DFT results

With DFT-PBEsol, we obtain for BaCuGa in P4/nmm an electronic density of states near the Fermi level (within about 0.2 eV) of 0.734 states/eV per atom, an orientationally averaged unscreened plasma frequency of 3.908 eV, a bare in-plane plasma frequency ω$_{p}$,ab of 4.590 eV, a Drude plasma frequency for light polarized along c of 1.920 eV, a bulk resistivity × MFP, directional mean of 15.72 10⁻¹⁶ Ω m² and a bulk resistivity × MFP, basal plane of 11.42 10⁻¹⁶ Ω m².

Calculations on MgCdSSe in P3m1 (pressure: 8 GPa) with DFT (r2SCAN) yield a volumetric strain of -10.89 %.

With DFT-PBEsol, we obtain for LiCa$_{2}$BiO in P4/mmm a ΔH$_{f}$ of -1.69 eV per atom.

Calculations on Pt$_{8}$Ag in I4/mmm (cell parameters taken from Pt$_{8}$Cu) with EAM (force field) (remark: without LO-TO splitting) yield a maximum zone-center phonon frequency (no LO-TO splitting) of 188 cm⁻¹.

With mBEEF, we obtain for K4CaSnSe2Te2 in Pm a ΔH$_{f}$ of -1.15 eV per atom.

With HISS+SOC, we obtain for La$_{2}$NiPtBi$_{2}$ in P-4m2 a formation energy referenced to the F-43m phases of LaNiBi and LaPtBi of 9.387 meV atom⁻¹.

With PET-OMat-S (machine-learned potential), we obtain for LaAu$_{2}$ZnAl in I-4m2 a modulus of rigidity (Hill average) of 16.05 GPa, an E$_{VRH}$ of 45.35 GPa, an elastic stiffness c11 of 97.25 GPa, an elastic stiffness c12 of 81.78 GPa, an elastic stiffness c13 of 78.31 GPa and an elastic stiffness c33 of 107.2 GPa.

With DFT-PBEsol, we obtain for Mo$_{2}$VSi$_{3}$ in Amm2 a ΔH$_{f}$ of -0.33 eV per atom.

With DFT (r2SCAN), we obtain for CuPd2In3 in P4/mmm a cell volume per atom of 17.2 Å³/atom.

With HSEsol+SOC, we obtain for Ba2NF in R-3m (+1.6% biaxial strain in the (0001) plane) a theoretical minimum direct band gap of 1.790 eV.

Calculations on Ti2WMoS2Se6 in Pmm2 (+1% biaxial strain in the (010) plane) with r2SCAN+D3(BJ) yield a lattice constant a of 3.356 Å, a cell length b of 12.56 Å, a unit-cell parameter c of 5.913 Å, a ρ of 6.086 g/cm³, a mean nearest-neighbor separation of 2.495 Å and a smallest first-neighbour distance of tungsten of 2.531 Å.

With TPSS, we obtain for In$_{6}$Bi$_{3}$Te$_{2}$Se in C2/m (remark: doubtful: it includes the strain energy of another functional's geometry) a ΔH$_{f}$ of -0.14 eV per atom.

Calculations on Ni$_{2}$Cd$_{3}$ in P-3m1 with r2SCAN+rVV10 yield a theoretical band gap E$_{g}$ of 0.00 eV.

Calculations on CsCaInBr$_{2}$Cl$_{4}$ in C2 with PET-OMat-S (machine-learned potential) yield a cell volume per atom of 38.1 Å³/atom.

Calculations on Na$_{2}$GeBrCl$_{3}$ in Amm2 with revTPSS (remark: doubtful: the cell and its end members may not have kept one structure) yield a formation energy referenced to the Cmmm phases of Na$_{2}$GeBr$_{4}$ and Na$_{2}$GeCl$_{4}$ of -4.489 meV atom⁻¹.

Calculations on Sn2In2Te5 in Cm with DFT (r2SCAN) yield a ρ of 6.249 g/cm³, a mean nearest-neighbor separation of 2.955 Å, a lattice constant a of 13.68 Å, a cell length b of 6.262 Å, a unit-cell parameter c of 9.628 Å and a lattice parameter β (conventional cell) of 134.6 °.

Calculations on Cs2OsO2F4 in C2/m (+2.4% uniaxial strain along [001], other dimensions held) with hybrid DFT (HSE06) yield a theoretical minimum direct band gap of 3.172 eV.

Calculations on Co$_{2}$Sn$_{2}$Ge in P-3m1 with optB88-vdW yield a cell volume per atom of 16.8 Å³/atom.

Calculations on CaNi$_{2}$P$_{4}$ in I4/mmm with SevenNet-0 (machine-learned potential) (remark: without LO-TO splitting) yield a maximum zone-center phonon frequency (no LO-TO splitting) of 472 cm⁻¹.

With DFT (r2SCAN), we obtain for Tl$_{3}$BiSe$_{3}$ in R3m a theoretical minimum direct band gap of 1.253 eV.

Calculations on Mn$_{6}$GaSn$_{2}$Si$_{3}$ in Cmmm (pressure: 8 GPa) with MACE-MPA-0 (machine-learned potential) (remark: doubtful: it relaxed to a cell whose proportions differ from the given one's by over 8%) yield a lowest q = 0 optical phonon frequency ν$_{opt}$ (minus sign if imaginary) of 91.20 cm⁻¹.

Calculations on Ga3Sn in Pm-3m with MS-B86bl yield a cell volume per atom of 20.7 Å³/atom.

With DFT (r2SCAN), we obtain for Sr$_{2}$NiCu in R3m (cell parameters taken from Sr$_{2}$AuCu) a mean nearest-neighbor separation of 2.887 Å and an avg. NN distance at the Ni site (3 neighbors) of 2.587 Å.

Calculations on MgGe$_{2}$HgTe$_{4}$ in P2/m with PET-OMat-S (machine-learned potential) yield a lowest q = 0 optical phonon frequency ν$_{opt}$ (minus sign if imaginary) of 20.22 cm⁻¹.

With PET-OMAD-S (machine-learned potential), we obtain for scheelite ZrGeO$_{4}$ (biaxially strained by +0.8% in the (100) plane) a lowest q = 0 optical phonon frequency ν$_{opt}$ (minus sign if imaginary) of 157.6 cm⁻¹.

With rVV10, we obtain for SnSTe in R-3m (remark: without LO-TO splitting) a maximum zone-center phonon frequency (no LO-TO splitting) of 264 cm⁻¹.

Calculations on MnRuP$_{4}$ in P2/m with TM yield a magnetic moment per atom of 0.17 μB per atom.

Calculations on MgZnO2 in R-3m (+1.6% uniaxial strain along [0001]) with DFT-PBEsol yield an E$_{strained}$ − E$_{unstrained}$ of 1.818 meV atom⁻¹ and a uniaxial stress σ (positive in tension) of 4.420 GPa.

Calculations on Nb3V2Cr in Cmmm (+2.4% biaxial strain in the (001) plane) with hybrid DFT (HSE06) yield an electronic density of states near the Fermi level (within about 0.2 eV) of 0.855 states/eV per atom, an E$_{strained}$ − E$_{unstrained}$ of 14.42 meV atom⁻¹ and an average in-plane stress (tensile positive) of 6.558 GPa.

Calculations on InGa4BP6 in P3m1 with DFT-PBEsol yield a ΔH$_{f}$ of -0.21 eV per atom.

Calculations on Nb4InC2S in P-6m2 with DFT-PBEsol yield a bulk modulus B of 189 GPa.

With rigid-ion Morse (force field), we obtain for geikielite (MgTiO3) in R-3 (-1.2% uniaxial strain along [1-100]) a cell volume per atom of 10.5 Å³/atom. Measurements on unstrained MgTiO3 (R-3) find a volume of 10.25 Å³/atom (diffraction).